- Sc₂Se₂Te (space group #160): MACE-MPA-0+D3(BJ) (machine-learned potential) E_form -1.5 eV/atom
- RbYSn2O6 (space group I-42m): LDA (remark: doubtful: it includes the strain energy of another functional's geometry) E_form -2.3 eV/atom
- HfSn₂S₆, isolated sheet: SevenNet-0 (machine-learned potential) E_form -0.8 eV/atom
- rocksalt YSb (space group #225): AM05 E_form -1.2 eV/atom; vs experimental value: formation enthalpy -1.08 eV/atom (NaCl type)
- Nd₄NiGa₁₈ (space group #139): PBE E_form -0.4 eV/atom
- B₅NP₄ (space group #8): PET-OMat-S (machine-learned potential) E_form -0.4 eV/atom
- PdNiGeSi (space group #6): PBE (remark: doubtful: it includes the strain energy of another functional's geometry) E_form -0.4 eV/atom
- HfTiO4 (space group I-4m2): PBE E_form -3.3 eV/atom; vs experimental value: HfTiO4 (orthorhombic alpha-PbO2 type, disordered, Pbcn): formation enthalpy -2034 kJ/mol (powder, 298 K, oxide-melt solution calorimetry with tabulated oxide enthalpies)
- Ta₅N₆ (space group #193): PET-OMat-S (machine-learned potential) E_form -1.2 eV/atom
- Ga₂AlN₃ (space group #146): AM05 (remark: doubtful: it includes the strain energy of another functional's geometry) E_form -0.8 eV/atom
- CuInSe₂ (space group #194): PBE E_form -0.3 eV/atom; vs experimental value: CuInSe2 (I-42d): formation enthalpy -200 kJ/mol
- Pb₂NbSnO₆ (space group #225): PW91 (remark: doubtful: it includes the strain energy of another functional's geometry) E_form -1.7 eV/atom